compound; symmetry; case; measured; theory; remark; result
alpha-B; R-3m; -0.75% uniaxial strain along [1-100]; unstrained B (R-3m): volume = 7.32 Å³/atom (diffraction); CHGNet 0.3.0 (machine-learned potential); -; atomic volume 7 Å³ per atom
tetragonal Sr₃Cr₂O₅Br₂; I4/mmm; -; -; MACE-MPA-0 (machine-learned potential); -; "C11 147.8 GPa; C12 63.93 GPa; C13 -0.01 GPa; C33 -8.36 GPa; C44 4.34 GPa"
orthorhombic MgInGaO₄; Imma; -; -; MACE-MPA-0 (machine-learned potential); -; "Voigt–Reuss–Hill shear modulus 65.42 GPa; E_VRH 170.2 GPa; ν_VRH 0.301; polycrystalline longitudinal sound velocity 6.521 km/s; aggregate shear-wave velocity V_S 3.478 km/s; θ_D from elastic constants 505.7 K"
smithsonite (ZnCO₃); -; uniaxial strain ε = +1% along [11̄00]; unstrained ZnCO3 (R-3c): volume = 9.39 Å³/atom (diffraction); PET-MAD-S 1.6 (machine-learned potential); -; atomic volume 9 Å³ per atom
18R-ZnS; R3m; -; ZnS (phase not stated): hole mass = 0.57 m_e (weighted average); mBJ; -; hole eff. mass (directional harmonic avg.) 0.585 m₀
trigonal CaMg₂Bi₂; P3̄m1; uniaxial strain ε = -0.5% along [11̄00]; -; r²SCAN; without LO-TO splitting; maximum zone-center phonon frequency (no LO-TO splitting) 240 cm⁻¹
rhombohedral AgGaO₂; R3̄m; in the unit cell of AgInO₂; -; PBEsol; -; "Voigt–Reuss–Hill shear modulus 18.79 GPa; E_VRH 50.42 GPa; C11 63.12 GPa; C12 46.41 GPa; C13 18.55 GPa; C33 217.1 GPa"
tetragonal CuI; -; -; CuI (γ, cubic, F-43m): band gap = 3.12 eV (direct, at low temperature); GW (G0W0@PBE); -; computed bandgap energy 2.4 eV
rhombohedral B₄PAs₂Sb; R3m; -; -; PBEsol; -; hole eff. mass (directional harmonic avg.) 0.270 m₀
trigonal GaAlNAs; P3m1; in the unit cell of GaAlNP; -; PBEsol; "doubtful: differences from other cells or methods may come from unequal k-meshes, smearings or other settings; without LO-TO splitting"; maximum zone-center phonon frequency (no LO-TO splitting) 572 cm⁻¹
rhombohedral LiAuCl₂; R3̄m; in the unit cell of LiAgCl₂; -; PBE+D3; -; computed bandgap energy 0.8 eV
tetragonal ordered Sr₀.₅Ca₀.₅HfO₃; P4/mmm; -; -; PBE; -; "ρ 6.895 g/cm3; average nearest-neighbor distance 2.230 Å; a-axis length 5.827 Å; c-axis length 4.120 Å; Hf-site bond length averaged over the 6 nearest neighbours 2.060 Å"
hcp Cu; P63/mmc; -; Cu (Fm-3m): volume = 11.50 Å³/atom (diffraction); WC; -; atomic volume 12 Å³ per atom
wurtzite InP; -; -; InP (F-43m): volume = 25.41 Å³/atom (diffraction); GFN1-xTB (tight binding); -; atomic volume 27 Å³ per atom
tetragonal AlTaO₄; I4₁md; -; -; LAK; doubtful: it includes the strain energy of another functional's geometry; formation energy from the elements -3.3 eV atom⁻¹
orthorhombic Ge₃HfO₈; Immm; +1.5% strain along [010], no Poisson relaxation; -; GLLB-SC; -; hole eff. mass (directional harmonic avg.) 1.514 m₀